Simulation summary

We ran DFT (PBEsol) on NiGeSTe (R3m, No. 160) and found that its volume is 18.0 Å3/atom.
When Al₅BN₆ (R3, No. 146) (uniaxial [0001] strain of -1.2%) is calculated with DFT (PBEsol), the volume is 9.5 Å3/atom.
When ordered Mg₀.₂₅Zn₀.₇₅O (R3m, No. 160) (uniaxial [1-100] strain of +1%) is calculated with rigid-ion Morse (force field), the volume is 11.8 Å3/atom.
When the hafnium nickel silicide HfNiSi₄ (R-3m, No. 166) is calculated with DFT (PBEsol), the volume is 15.2 Å3/atom.
When the scandium indium aluminum nitride Sc₂In₃AlN₆ (Pmm2, No. 25) (external pressure of 8 GPa) is calculated with DFT (PBEsol), the volume is 11.1 Å3/atom.
We ran WC on fcc Pt and found that its volume is 15.1 Å3/atom. When it is measured, the volume is 15.08 Å³/atom (diffraction).
When AgSbI4 (P3m1) is calculated with DFT (LDA), the volume is 31.9 Å3/atom.
We ran CHGNet 0.3.0 (machine-learned potential) on ordered Mg₀.₅Cd₀.₅Co₂O₄ (F-43m, No. 216) ((110) in-plane biaxial strain of -1.5%) and found that its volume is 10.3 Å3/atom.
When SnSTe (P3m1) (at 4 GPa) is calculated with PBE+D3(BJ), the volume is 24.0 Å3/atom.
When TiC (P63mc) is calculated with DFT (r2SCAN), the volume is 11.9 Å3/atom. When TiC (Fm-3m) is measured, the volume is 10.13 Å³/atom (diffraction).
When the tin platinum sulfide SnPtS₄ (P3m1, No. 156) ((0001) in-plane biaxial strain of +1.6%) is calculated with PBE+D3(BJ), the volume is 20.8 Å3/atom.
When the bismuth ruthenium iron oxide Bi₂RuFeO₆ (R3, No. 146) ((0001) in-plane biaxial strain of -2%) is calculated with PET-OMat-S (machine-learned potential), the volume is 13.1 Å3/atom.